Calculated properties

## AgAsF4 (Cmmm)
HSE06@PBE results
computed lowest direct bandgap: 3.899 eV

## ordered Ga₀.₇₅Al₀.₂₅N (Cm, #8), (001) plane strained biaxially by +2%
GGA-PBE results
computed lowest direct bandgap: 1.928 eV
expt.: Ga0.75Al0.25N (alloy, P63mc): band gap = 3.95 eV (film, 106 nm, 300 K, spectroscopic ellipsometry)

## ordered Mg₀.₅Zn₀.₅O (R3m, #160), (0001) plane strained biaxially by +2.4%
revTPSS results
computed lowest direct bandgap: 1.393 eV
expt.: Mg0.5Zn0.5O (alloy, P63mc): band gap = 4.5 eV (film)

## YTaO₄ (yttrium tantalate) (P-4m2, #115)
RPBE results
computed lowest direct bandgap: 2.786 eV
expt.: YTaO4 (C2/c): band gap = 5.0 eV (transmittance)

## Zr₂TiHfO₈ (P-1, #2), (001) plane strained biaxially by +3%
HSE06 hybrid DFT results
computed lowest direct bandgap: 3.950 eV

## BAl7P8 (R3m)
r2SCAN meta-GGA results
computed lowest direct bandgap: 1.258 eV

## GeSiC2 (P3m1)
GW (G₀W₀@PBE) results
computed lowest direct bandgap: 3.988 eV

## cubic LaCoO3 (Pm-3m), at 10 GPa
HSEsol results
computed lowest direct bandgap: 2.453 eV
expt.: LaCoO3 (rhombohedral distorted perovskite, R-3c) at ambient pressure: band gap = 0.6 eV

## SiC (P63/mmc)
r²SCAN+rVV10 results
computed lowest direct bandgap: 1.367 eV
expt.: SiC (3C, F-43m): smallest direct gap = 6.0 eV (298 K)

## Al₂GaAs₃ (P3m1, #156)
PBE0@PBE results
computed lowest direct bandgap: 2.330 eV

## Sc₂H₃P₃O₉ (P6₃/m, #176)
r²SCAN0 results
computed lowest direct bandgap: 7.915 eV

## VTaO₅ (I4mm, #107)
HSE06 hybrid DFT results
computed lowest direct bandgap: 1.347 eV